HfScSn (P4/nmm) was studied in PET-OMat-S (machine-learned potential), where its min. optical phonon freq. at Γ (imag. as negative) equals 84.49 cm^-1. ordered LiHgP₀.₅Sb₀.₅ (R3m) (-1% uniaxial strain parallel to [11̄00]) was studied in DFT (r2SCAN), where its volume equals 22 A^3/atom. CHfN₃Ti₃ (Pm3̄m) (at the lattice parameters of HfZr₃CN₃) was studied in LDA (VWN), where its near-Fermi-level density of states (DOS, window half-width ≈ 0.2 eV) equals 0.441 states/eV per atom. Within PBE0+SOC, BaO₃ (Aea2) (at 2.5 gigapascals) (remark: without LO-TO splitting) is found to have an ω_max(Γ) of 978 cm^-1. Within mBEEF, Al₄MgSr (P6/mmm) (+2% uniaxial strain parallel to [112̄0]) is found to have a calculated energy gap of 0.0 eV. Ca2AlNO2 (Cmc21) was studied in PBE0, where its calculated energy gap equals 4.2 eV. Within SevenNet-0 (machine-learned potential), Ca4H6BrCl (C2/m) (+1.5% biaxial strain in the (010) plane) is found to have a volume of 15 A^3/atom. Within DFT (r2SCAN), ZnGa (R-3m) is found to have a volume of 16 A^3/atom. Within DFT-PBEsol, CaPRh (P6̄m2) (remark: doubtful) is found to have a near-Fermi-level density of states (DOS, window half-width ≈ 0.2 eV) of 0.716 states/eV per atom. Within DFT-PBEsol, W5TaN6 (P3m1) is found to have a near-Fermi-level density of states (DOS, window half-width ≈ 0.4 eV) of 0.665 states/eV per atom. AgAl₂LiTe₄ (I4̄) was studied in MGGAC, where its effective mass of electrons equals 0.44 m_e. Within DFT-PBEsol, AgTiZn (P6̄m2) is found to have a bulk modulus B0 of 123 GPa. ordered Mg₀.₅Hg₀.₅Se₀.₇₅Te₀.₂₅ (P3m1) was studied in GW (G0W0@HSE06), where its calculated energy gap equals 1.1 eV. AgPt₂Sc (I4/mmm) was studied in rev-vdW-DF2, where its formation energy from the elements equals -0.8 eV/atom. Within DFT (r2SCAN), SC16 aluminum arsenide is found to have a volume of 21 A^3/atom. As measured, AlAs (F-43m) has a volume of 22.67 Å³/atom (diffraction). Within PET-OMat-S (machine-learned potential), ordered Hg₀.₅Mg₀.₅S₀.₂₅Te₀.₅Se₀.₂₅ (Amm2) is found to have a formation energy from the elements of -0.6 eV/atom. Within hybrid DFT (HSE06), ordered In₀.₅Ga₀.₅P₀.₅Sb₀.₅ (R3m) (+2.4% uniaxial strain parallel to [0001]) is found to have a near-Fermi-level density of states (DOS, window half-width ≈ 0.2 eV) of 0.037 states/eV per atom, a strain-induced change in total energy of 5.234 meV per atom and a tension-positive uniaxial stress of 2.549 GPa. Within hybrid DFT (HSE06), CoCuTiW (Pmmm) (uniaxially strained by +2% along [001], zero transverse strain) is found to have a calculated energy gap of 0.0 eV. Within DFT (r2SCAN), F₆In₂Ti (C2/m) (remark: doubtful: it relaxed to a cell whose proportions differ from the given one's by over 8%) is found to have a min. optical phonon freq. at Γ (imag. as negative) of 26.28 cm^-1, an average ε∞ of 3.612 and a direction-averaged n(0) of 1.901. Within DFT-PBEsol, RbK3Tl2I6 (C2) is found to have a static dielectric constant of 10. Within MN15-L, AcTlTe2 (R-3m) is found to have a calculated energy gap of 1.4 eV. ordered Hf₀.₅Ti₀.₅NiW (Imm2) was studied in vdW-DF2, where its near-Fermi-level density of states (DOS, window half-width ≈ 0.4 eV) equals 1.198 states/eV per atom. Within DFT (r2SCAN), monoclinic Cu2GeS3 (Cc) is found to have a volume of 18 A^3/atom. rock-salt ZnTe (Fm-3m) was studied in LDA (VWN), where its near-Fermi-level density of states (DOS, window half-width ≈ 0.2 eV) equals 0.544 states/eV per atom and its mean Fermi speed equals 6.373 10⁵ m/s. Within DFT (r2SCAN), ordered Cd₀.₇₅Zn₀.₂₅Se (R3m) is found to have a volume of 27 A^3/atom. TiCoIrAl (Pmmm) (on the lattice of TiCoNiAl) was studied in DFT-PBEsol, where its near-Fermi-level density of states (DOS, window half-width ≈ 0.2 eV) equals 0.621 states/eV per atom, its mean Fermi speed equals 3.144 10⁵ m/s, its spin polarisation of the electronic states near the Fermi level equals 2.71 %, its maximum spin magnetic moment on a single atom equals 0.617 μB, its intraband plasma frequency ωp (isotropic average) equals 4.064 eV and its ρ × λ (directional average) equals 12.34 10⁻¹⁶ Ω m². Al₂As₄BGa (R3m) (at the lattice parameters of GaAl₂BP₄) was studied in hybrid DFT (HSE06), where its calculated lowest direct bandgap equals 1.401 eV. Fe₃Ni₂ (Immm) was studied in DFT (r2SCAN) (remark: doubtful: it relaxed to a cell whose proportions differ from the given one's by over 8%), where its bulk modulus B0 equals 183 GPa. Measurements on Fe0.60Ni0.40 (alloy, Fm-3m) find a bulk modulus of 129 GPa (paramagnetic-state modulus). AlB₂N₃ (I4̄m2) (+1.5% isotropic strain within the (110) plane) was studied in SevenNet-0 (machine-learned potential), where its volume equals 7 A^3/atom. Within hybrid DFT (HSE06), ordered W₀.₅Mo₂.₅Pt (P4̄m2) (remark: doubtful: it includes the strain energy of another functional's geometry) is found to have a formation energy from the elements of -0.1 eV/atom. Within DFT (r2SCAN), ordered Ga₀.₂₅Al₀.₇₅N (P3m1) (+2.4% uniaxial strain parallel to [0001]) is found to have a volume of 11 A^3/atom. Within DFT-PBEsol, Ba₂NbO₆Zr (Fm3̄m) is found to have a bulk modulus B0 of 174 GPa.